First-principles data

| formula | space group | case | functional | cell volume per atom [Å³ per atom] | experimental value |
|---|---|---|---|---|---|
| tetragonal AlCeGe | I4$_1$md | uniaxial strain ε = +1.5% along [100] | PBEsol | 22 | - |
| tetragonal NbO$_6$Sr$_2$Ti | I4/m | +3% (001) biaxial strain | SevenNet-0 (machine-learned potential) | 13 | - |
| cubic La$_3$Tl | Pm$\bar{3}$m | - | PBEsol | 31 | volume 32.39 Å³/atom (diffraction) |
| Yb2Ti2O7 | Fd-3m | +4.5% biaxial strain in the (001) plane | PBEsol | 12 | unstrained Yb2Ti2O7 (Fd-3m): volume 11.48 Å³/atom (293 K, diffraction) |
| orthorhombic Cr$_2$MoSn$_6$ | C222 | - | PBE | 21 | - |
| Ga6N5P | P3m1 | - | GFN1-xTB (tight binding) | 15 | - |
| spinel N$_4$Sn$_3$ | Fd$\bar{3}$m | - | PBE | 14 | - |
| orthorhombic C$_3$Nb$_2$Ta | Immm | +2% (001) biaxial strain | r2SCAN | 12 | - |